DFT results

Q: What does PBE give for CePtSi2 in Cmcm?
A: The maximum on-site magnetic moment is 0.43 μB, the volume magnetization μ0M is 0.00 T, the absolute value of the spin polarization at EF is 0.0 % and the energy advantage of parallel spin alignment over the best alternative arrangement is -1 meV per magnetic atom.
As measured, it has an ordered moment of 0.45 μB (CeNiGe2-type orthorhombic, powder, for Ce, 0.3 K, neutron diffraction).